| Formula | Space group | System | lab value | Functional | Remark | Result |
|---|---|---|---|---|---|---|
| BiCdSbO6(0001) slab | P312, No. 149 | - | - | r2SCAN+rVV10 | - | semilocal ionization energy 7.84 eV; E_vac − E_CBM (semilocal DFT) 6.68 eV |
| NiRu3(20-21) slab | P63/mmc, No. 194 | no spin | - | r²SCAN | - | electron work function 4.98 eV |
| Sr3CuZn2Si3(312) slab | Cmcm, No. 63 | - | - | r²SCAN | - | surface formation energy 0.90 J m⁻² |
| KW2O5 | Pnma, No. 62 | - | - | r²SCAN | - | magnetic moment per atom 0.00 μB per atom |
| TiAl3-type NbGa3 | - | - | - | r2SCAN+rVV10 | - | shear modulus of elasticity 102 GPa; elastic modulus 246 GPa |
| Ba3Ir | P63/mcm, No. 193 | - | - | r2SCAN+D3 | - | average volume per atom 49.1 Å³ per atom |
| KTl3V2Sb2O12 | Pm | (010) surface | - | r2SCAN+rVV10 | - | VBM depth below vacuum 6.19 eV |
| Na2Mo2O7(010) slab | C2/m, No. 12 | - | - | r²SCAN | - | surface formation energy 0.27 J m⁻² |
| SrBeF4 | P21/c, No. 14 | - | - | r²SCAN | - | E_form -3.92 eV/atom |
| Ca7FeHf6N14 | P-1, No. 2 | - | - | r²SCAN | - | D_calc 7.43 g/cc; signed distance to the hull of all other phases (positive above) 63 meV per atom; cohesive energy (E_coh) 6.04 eV/atom |
| perovskite-type CeRh3B(100) slab | - | - | - | PET-MAD, on structures that it relaxed and DFT didn't | on the CeRh side of (100), next to Ce and Rh | dissociative adsorption barrier of gas-phase N2 (MLIP, on MLIP-relaxed structures) 1.31 eV; ΔE‡(N2* dissociation, MLIP//MLIP) 2.34 eV; energy of the N2 dissociation transition state, optimised and evaluated with a machine-learned interatomic potential 1.31 eV; co-adsorption energy of neighbouring N2 fragments from a machine-learning interatomic potential at its own optimised geometries 0.84 eV |
| B24SbAs23 | P31m, No. 157 | - | - | r2SCAN+rVV10 | - | bulk modulus K 142 GPa |
| AlPO4 | Cmcm, No. 63 | - | - | r²SCAN | - | magnetic moment per atom 0.00 μB per atom |
| Zr2InC(010) slab | Cmcm, No. 63 | - | - | r²SCAN | - | surface formation energy 1.03 J m⁻² |
| ZnSi3C2N2 | P-4m2, No. 115 | - | - | r²SCAN | - | average volume per atom 10.3 Å³ per atom |
| ordered Rb0.5Na0.5CuO2 | Pnma, No. 62 | - | - | r²SCAN | - | shear modulus of elasticity 18 GPa; elastic modulus 46 GPa |
| Th4Te5 | I4/m | - | - | r²SCAN | - | bulk modulus K 61 GPa |
| KMn5Ge3 | Cmcm | - | - | r²SCAN | - | shear modulus of elasticity 37 GPa; elastic modulus 89 GPa |
| HoNi4Zn | F-43m, No. 216 | - | - | r²SCAN | - | D_calc 9.75 g/cc; signed distance to the hull of all other phases (positive above) -8 meV per atom; density of states at the Fermi energy 0.62 per eV per atom |
| Li2CaLuMgAlN4 | P21/c | - | - | r²SCAN | - | E_form -1.23 eV/atom |
| K2Si7As6 | C2/m | - | - | r2SCAN+rVV10 | - | average volume per atom 25.8 Å³ per atom |
| ZrCl2 | P63/mmc, No. 194 | - | ZrCl2 (R3m): volume 21.33 Å³/atom (diffraction) | r2SCAN+D4 | - | average volume per atom 21.9 Å³ per atom |
| Nb3S4(12-30) slab | P63/m, No. 176 | - | - | r²SCAN | - | surface formation energy 0.94 J m⁻² |
| Rh2In2Sn | P-3m1, No. 164 | - | - | r²SCAN | - | average volume per atom 19.1 Å³ per atom |